{"compound": "GaCCl", "space_group": "P-3m1, #164", "method": "rev-vdW-DF2", "energy of formation [eV per atom]": -0.19}
{"compound": "Sn2SSe", "space_group": "Pmm2, #25", "method": "PET-OMat-S (machine-learned potential)", "volume [Å³ per atom]": 26.8}
{"compound": "IrCoSi2", "space_group": "P21", "system": "-2% uniaxial strain along [100]", "method": "DFT (PBEsol)", "computed band gap [eV]": 0.00}
{"compound": "Pd2Ni2GeSi3", "space_group": "Pm", "system": "-1.5% biaxial strain in the (001) plane", "method": "DFT (PBE)", "longest distance from Ge to its first shell of neighbours [Å]": 2.658, "strain normal to the (001) plane [%]": 1.670}
{"compound": "MoNbS4", "space_group": "P-6m2, #187", "method": "DFT-LDA", "density of states within about 0.2 eV of the Fermi level [states/eV per atom]": 0.433}
{"compound": "RePBr", "space_group": "P-6m2, #187", "method": "r2SCAN meta-GGA", "remark": "doubtful: it includes the strain energy of another functional's geometry", "energy of formation [eV per atom]": 0.35}
{"compound": "Re3Te2Se2Br", "system": "sheet, +1.5% biaxial strain in its plane", "method": "SevenNet-0+D3(BJ) (machine-learned potential)", "energy relative to the unstrained cell [meV/atom]": 2.466, "mean in-plane stress, positive in tension [N/m]": 0.903}
{"compound": "TiMo", "space_group": "Cmmm", "method": "DFT (PBE)", "longest distance from Ti to its first shell of neighbours [Å]": 3.175}
{"compound": "Al2Zr5C3", "space_group": "R-3m, #166", "system": "+1.6% biaxial (11-20) strain at constant perpendicular cell length", "method": "AM05", "computed band gap [eV]": 0.00}
{"compound": "Nb2Zr2SrBa3O12", "space_group": "I4mm, #107", "system": "under uniaxial strain of +0.5% in the [001] direction", "method": "DFT (PBEsol)", "lattice constant a [Å]": 5.812, "lattice constant c [Å]": 16.55, "density [g/cm³]": 6.298, "mean distance to the nearest neighbour [Å]": 2.211, "shortest distance from Ba to its first shell of neighbours [Å]": 2.891, "longest distance from Ba to its first shell of neighbours [Å]": 2.979}
{"compound": "ZrHf3O8", "space_group": "P1, #1", "method": "DFT (PBEsol)", "computed band gap [eV]": 4.07}
{"compound": "SnSi2O6", "space_group": "C2/c, #15", "system": "+1% biaxial (100) strain at constant perpendicular cell length", "method": "DFT (PBEsol)", "static permittivity": 7.1}
{"compound": "rhombohedral Sb2Se3", "space_group": "R-3m", "method": "vdW-DF-cx", "volume [Å³ per atom]": 27.2, "measured": "Sb2Se3 (Pnma): volume = 27.09 Å³/atom (diffraction)"}
{"compound": "GaBiO3", "space_group": "R-3c, #167", "method": "SevenNet-l3i5 (machine-learned potential)", "energy of formation [eV per atom]": -1.45}
{"compound": "cubic strontium titanium oxide", "space_group": "Pm-3m, #221", "system": "under uniaxial strain of +0.8% in the [110] direction", "method": "DFT-LDA", "computed band gap [eV]": 1.77, "measured": "unstrained SrTiO3 (Pm-3m): band gap = 3.2 eV (powder, photoelectrochemical photocurrent spectrum)"}
{"compound": "akimotoite (MgSiO3)", "space_group": "R-3", "method": "PW91", "remark": "without LO-TO splitting", "top optical phonon [cm⁻¹]": 766, "measured": "highest zone-centre phonon = 802 cm⁻¹ (powder, 293 K, Raman spectroscopy)"}
{"compound": "La4Hf3O12", "space_group": "R-3", "method": "MACE-MPA-0 (machine-learned potential)", "shear modulus (Hill average) [GPa]": 72.62, "Young's modulus (Hill average) [GPa]": 186.9, "elastic constant C11 [GPa]": 289.9, "elastic constant C12 [GPa]": 133.3, "elastic constant C13 [GPa]": 92.24, "elastic constant C33 [GPa]": 168.7}
{"compound": "ferroelectric lithium metatantalate", "method": "DFT (PBEsol)", "volume [Å³ per atom]": 10.4, "measured": "volume = 10.57 Å³/atom (293 K, diffraction)"}
{"compound": "AuNaCs2Cl6", "space_group": "I4/mmm, #139", "method": "DFT (PBE)", "remark": "doubtful", "hole mass (harmonic mean over directions) [m_e]": 2.353}
{"compound": "4H-carborundum", "system": "under uniaxial strain of -3% in the [0001] direction", "method": "PBE+D3(BJ)", "computed smallest direct gap [eV]": 3.380, "measured": "unstrained SiC (3C, F-43m): smallest direct gap = 6.0 eV (298 K)"}
{"compound": "cubic lanthanum aluminum oxide", "space_group": "Pm-3m, #221", "system": "under biaxial strain of +1.2% in the (111) plane", "method": "DFT (PBEsol)", "volume [Å³ per atom]": 10.9, "measured": "unstrained LaAlO3 (Pm-3m): volume = 11.08 Å³/atom (diffraction)"}
{"compound": "AlNaCs2Cl6", "space_group": "Fm-3m, #225", "method": "r2SCAN meta-GGA", "mean electron mass [electron masses]": 0.45}
{"compound": "FeTiLa2O6", "space_group": "P4/mmm, #123", "method": "PW91", "remark": "doubtful: it includes the strain energy of another functional's geometry", "energy of formation [eV per atom]": -3.05}
{"compound": "HfRuWN3", "space_group": "I4mm", "method": "DFT (PBEsol)", "density [g/cm³]": 13.03, "mean distance to the nearest neighbour [Å]": 2.027, "lattice constant a [Å]": 3.131, "lattice constant c [Å]": 13.13, "mean distance from the W site to its first shell of neighbours [Å]": 1.917}
{"compound": "Pb2Cs2Br3Cl3", "space_group": "R-3m, #166", "system": "under biaxial strain of +2% in the (0001) plane", "method": "HSE06@PBE", "computed band gap [eV]": 2.19, "measured": "unstrained CsPbBr1.5Cl1.5 (alloy, Pnma): band gap = 2.6 eV (diffuse reflectance)"}
{"compound": "Li3Ni3AgO8", "space_group": "R-3m", "method": "RPBE", "density of states within about 0.4 eV of the Fermi level [states/eV per atom]": 0.487, "spin polarisation near the Fermi level [%]": 49.83, "largest spin moment on one atom [μB]": 0.622}
{"compound": "TiW3Se5Te3", "space_group": "Pm, #6", "method": "PBE+D3(BJ)", "density [g/cm³]": 8.829, "mean distance to the nearest neighbour [Å]": 2.583, "lattice constant a [Å]": 5.914, "lattice constant b [Å]": 3.393, "lattice constant c [Å]": 12.91, "β of the conventional cell [°]": 90.14}
{"compound": "CuNaAs", "space_group": "P63/mmc, #194", "method": "SCAN", "density of states within about 0.2 eV of the Fermi level [states/eV per atom]": 0.657}
{"compound": "NbTaP2", "space_group": "P-6m2, #187", "method": "optB88-vdW", "density of states within about 0.2 eV of the Fermi level [states/eV per atom]": 0.220}
{"compound": "In3Ga3Se2STe3", "system": "sheet", "method": "DFT (PBE)", "computed smallest direct gap [eV]": 0.457}
{"compound": "Nb2WCN2", "space_group": "P-6m2, #187", "method": "DFT (PBEsol)", "volume [Å³ per atom]": 10.6}
{"compound": "Pb5S4Se", "space_group": "C2/m, #12", "system": "under biaxial strain of +1.5% in the (001) plane", "method": "DFT-LDA", "volume [Å³ per atom]": 26.0}